CoTi (space group Pm-3m); r²SCAN+rVV10 on rescaled r²SCAN geometries (remark: run without spin, though r2SCAN and PBEsol would make the crystal ferromagnetic); formation energy -0.28 eV per atom; vs measured: formation enthalpy -82.6 kJ/mol (298 K, direct synthesis calorimetry)
NbAl3 (space group I4/mmm); optB86b-vdW on r²SCAN geometries; formation energy -0.42 eV per atom
Ti3SiC2 (space group P6_3/mmc); RPBE on rescaled r²SCAN geometries; formation energy -0.85 eV per atom